First-principles data

Crystal	Space group	System	Functional	Remark	Result	experiment
B2 CoAl	Pm-3m	-	PBEsol	-	electronic DOS in a window of about ±0.2 eV centered on the Fermi energy 0.409 states/eV per atom; ⟨vF⟩ 2.966 10⁵ m/s	-
Al1 Ga1	C2/m	-	LAK	doubtful: the k-mesh, or the interpolation on it, may be too coarse	electronic DOS in a window of about ±0.2 eV centered on the Fermi energy 0.358 states/eV per atom	-
Ag1 La1 Zn1	P-6m2	lattice fixed to that of LaAgCu	PBE	-	electronic DOS in a window of about ±0.2 eV centered on the Fermi energy 0.901 states/eV per atom; ⟨vF⟩ 3.746 10⁵ m/s	-
N2 Ta1 W1	Pmm2	biaxially strained by -1.5% in the (100) plane	r2SCAN	-	electronic DOS in a window of about ±0.2 eV centered on the Fermi energy 0.380 states/eV per atom; ⟨vF⟩ 5.426 10⁵ m/s	-
C1 N1 Nb1 V1	R3m	-	LDA	-	electronic DOS in a window of about ±0.2 eV centered on the Fermi energy 0.418 states/eV per atom; ⟨vF⟩ 4.735 10⁵ m/s	-
N4 Nb3 Zr1	R-3m	pressurized to 2 GPa	LDA	doubtful	electronic DOS in a window of about ±0.2 eV centered on the Fermi energy 0.455 states/eV per atom	-
WIrO6	P4/mmm	+1% biaxial strain in the (100) plane	LDA	-	electronic DOS in a window of about ±0.2 eV centered on the Fermi energy 0.412 states/eV per atom	-
Au1 Cd1 Li1 Sn1	F-43m	-	PBEsol	-	electronic DOS in a window of about ±0.2 eV centered on the Fermi energy 0.251 states/eV per atom; ⟨vF⟩ 10.19 10⁵ m/s; polycrystalline shear modulus in the Voigt-Reuss-Hill approximation 10.70 GPa; modulus of elasticity (Hill average) 30.60 GPa; C11 74.66 GPa; C12 72.37 GPa	-
Hf1 Se2 Sn1 Te2	Pm	-	rVV10	-	electronic DOS in a window of about ±0.2 eV centered on the Fermi energy 0.233 states/eV per atom	-
fluorite-type TbH2	-	under biaxial strain of -2.25% in the (111) plane, other dimensions fixed	PBEsol	not the ground state; doubtful: the cells may differ in a second way, such as a distortion that only some of them made, so their differences needn't come from the stated change	electronic DOS in a window of about ±0.2 eV centered on the Fermi energy 3.263 states/eV per atom	-
Al3 Co3 Nb1 Ti1	P-4m2	-	PBEsol	-	electronic DOS in a window of about ±0.2 eV centered on the Fermi energy 1.014 states/eV per atom; spin polarization near EF -6.82 %; highest spin magnetic moment among all atomic sites 0.776 Bohr magnetons	-
C1 Ge1 Si1 Sn1	Pmm2	pressurized to 4 GPa	rev-vdW-DF2	-	electronic DOS in a window of about ±0.2 eV centered on the Fermi energy 0.268 states/eV per atom; ⟨vF⟩ 8.473 10⁵ m/s	-
HfCrFe2	P4/mmm	-3.6% uniaxial strain along [001], other dimensions held	PBEsol	-	electronic DOS in a window of about ±0.2 eV centered on the Fermi energy 1.147 states/eV per atom; ⟨vF⟩ 1.992 10⁵ m/s; elastic strain energy 18.77 meV atom⁻¹; σ_uniaxial (tensile > 0) -13.34 GPa	-
rock-salt TiN	Fm-3m	-	LDA	-	electronic DOS in a window of about ±0.2 eV centered on the Fermi energy 0.397 states/eV per atom; ⟨vF⟩ 7.445 10⁵ m/s	-
C3 Cr1 Mo1 Ta1	P3m1	biaxially strained by +2% in the (0001) plane	r2SCAN	-	electronic DOS in a window of about ±0.2 eV centered on the Fermi energy 0.452 states/eV per atom; spin polarization near EF 13.85 %; highest spin magnetic moment among all atomic sites 2.049 Bohr magnetons	-
SrCu2Sb2	P4/nmm	-	LDA (VWN)	-	electronic DOS in a window of about ±0.2 eV centered on the Fermi energy 0.308 states/eV per atom	-
Mo3 P2 Ru3	Pm	-	LDA	-	electronic DOS in a window of about ±0.2 eV centered on the Fermi energy 0.763 states/eV per atom	-
Au3 Fe1	C2/m	-	PBEsol	-	electronic DOS in a window of about ±0.2 eV centered on the Fermi energy 0.704 states/eV per atom; ⟨vF⟩ 4.009 10⁵ m/s; spin polarization near EF -61.75 %; highest spin magnetic moment among all atomic sites 2.972 Bohr magnetons	Au3 Fe1 (alloy, Fm-3m): ordered moment 3 μB (for Fe, SQUID magnetometry)
Al2 Cu1	Fm-3m	lattice fixed to that of PtAl2	PW91	-	electronic DOS in a window of about ±0.2 eV centered on the Fermi energy 0.313 states/eV per atom; ⟨vF⟩ 10.87 10⁵ m/s	-
Ag1 C6	P6/mmm	-	GFN1-xTB (tight binding)	-	electronic DOS in a window of about ±0.2 eV centered on the Fermi energy 0.366 states/eV per atom	-
Al2 Li1 Rh1	Fm-3m	-	PBEsol	-	electronic DOS in a window of about ±0.2 eV centered on the Fermi energy 0.366 states/eV per atom; ⟨vF⟩ 8.132 10⁵ m/s	-
Co3 Cu1	P-6m2	applied [1-100]–[0001] shear of +3.38%	PBEsol	-	electronic DOS in a window of about ±0.2 eV centered on the Fermi energy 1.032 states/eV per atom; ⟨vF⟩ 2.725 10⁵ m/s; spin polarization near EF -67.14 %; highest spin magnetic moment among all atomic sites 1.650 Bohr magnetons; elastic strain energy 2.750 meV atom⁻¹; σ_shear 2.426 GPa	-
C1 N2 Ti3	Immm	-	revPBE	-	electronic DOS in a window of about ±0.2 eV centered on the Fermi energy 0.365 states/eV per atom	-
Zr2NiZnGe2	Immm	-2.4% biaxial strain in the (010) plane	PBE	-	electronic DOS in a window of about ±0.2 eV centered on the Fermi energy 0.445 states/eV per atom; elastic strain energy 15.69 meV atom⁻¹; mean in-plane stress (negative in compression) -6.253 GPa	-
AgCuSe	P4/nmm	+0.5% uniaxial strain along [110]	PBEsol	doubtful	electronic DOS in a window of about ±0.2 eV centered on the Fermi energy 0.099 states/eV per atom	-
Hf2 N4 Nb1 Zr1	P2/m	biaxially strained by +2.4% in the (001) plane	r2SCAN	-	electronic DOS in a window of about ±0.2 eV centered on the Fermi energy 0.368 states/eV per atom	-
TiVP2	Imm2	+0.8% biaxial strain in the (010) plane	LDA	doubtful: the smearing may have much effect on the result	electronic DOS in a window of about ±0.2 eV centered on the Fermi energy 0.916 states/eV per atom; ⟨vF⟩ 1.848 10⁵ m/s; highest spin magnetic moment among all atomic sites 0.000 Bohr magnetons	-
ZnSiSb2	P4/mmm	on the lattice of ZnSiBi2	LDA	-	electronic DOS in a window of about ±0.2 eV centered on the Fermi energy 0.516 states/eV per atom	-
delta-WC	-	under biaxial strain of +1% in the (0001) plane, other dimensions fixed	PBEsol	-	electronic DOS in a window of about ±0.2 eV centered on the Fermi energy 0.152 states/eV per atom; ⟨vF⟩ 5.229 10⁵ m/s; elastic strain energy 5.610 meV atom⁻¹; mean in-plane stress (negative in compression) 9.363 GPa	-
C4 Ni1 Ta3	Immm	-	PW91	-	electronic DOS in a window of about ±0.2 eV centered on the Fermi energy 0.404 states/eV per atom	-
hcp Rh	P63/mmc	-	PBE	-	electronic DOS in a window of about ±0.2 eV centered on the Fermi energy 1.744 states/eV per atom	-
N5 Ti2 Zr3	C2/m	biaxially strained by -4.5% in the (100) plane	AM05	-	electronic DOS in a window of about ±0.2 eV centered on the Fermi energy 0.365 states/eV per atom	-